Formula & Symmetry & System & Functional & Result & lab value \\
\hline
ordered RbIn0.5Al0.5F3 & #225 & - & r2SCAN+rVV10 & theoretical density 4.21 g/cm^3; decomposition energy (negative if stable) 61 meV per atom; atomisation energy per atom 4.51 eV per atom & - \\
Cs6CdC48 & #65 & wavelength: 633, thickness: 10 & GGA-PBEsol & redness (a*) 47; CIELAB b* 7; chroma C* 47; solar absorptivity of a planar surface 55 %; visible light transmittance of a film 10 nm thick 93 %; width of the hyperbolic energy window 1.11 eV & - \\
Ag2HgTeI2 & #36 & - & HSE06+D3 & calculated E_g 2.30 eV & - \\
CsAu2Zn & #166 & wavelength: 633, thickness: 10 & r2SCAN+rVV10, for the best-conducting or the mean polarisation & lowest plasmon energy for the most conductive or the average polarisation 6.47 eV & - \\
GaGeSe & #186 & - & r2SCAN+rVV10 & theoretical density 5.10 g/cm^3; decomposition energy (negative if stable) 8 meV per atom; atomisation energy per atom 3.71 eV per atom & - \\
Zr5Tl3Sn & #193 & - & r²SCAN & volume 22.8 Å³ per atom & - \\
ordered Hf0.5Ti0.5Si2 & #38 & - & r²SCAN & theoretical density 6.17 g/cm^3; decomposition energy (negative if stable) 11 meV per atom; atomisation energy per atom 5.50 eV per atom; density of states at the Fermi level 0.19 per eV per atom & - \\
NiSi2P3 & #8 & - & GGA-PBEsol & direction-averaged CLTE (PBEsol, full QHA, T = 300 K) 2.8 10⁻⁶/K; PBEsol thermal expansion mode cancellation ratio −α_neg/α_pos at 300 K 47 % & - \\
ordered Hg0.5Cd0.5S & #31 & - & r2SCAN+rVV10 & calculated E_g 0.78 eV & - \\
hemimorphite (Zn4Si2O7(OH)2·H2O) & - & - & r²SCAN & volume 11.5 Å³ per atom & volume = 11.48 Å³/atom (diffraction) \\
Cs2OsO4F2 & Cmc21 & - & r²SCAN & enthalpy of formation -1.91 eV per atom & - \\
NaAgO & #139 & - & r²SCAN & electron effective mass for density of states calculations 0.665 m_0; lightest principal electron mass 0.474 m_0; largest principal value of the conduction-band effective mass tensor 1.441 m_0; CB to CB+1 separation ΔE at the CBM k-point 1.52 eV; hole density-of-states effective mass 4.113 m_0; effective hole mass m_h* along the direction of smallest mass 2.617 m_0 & - \\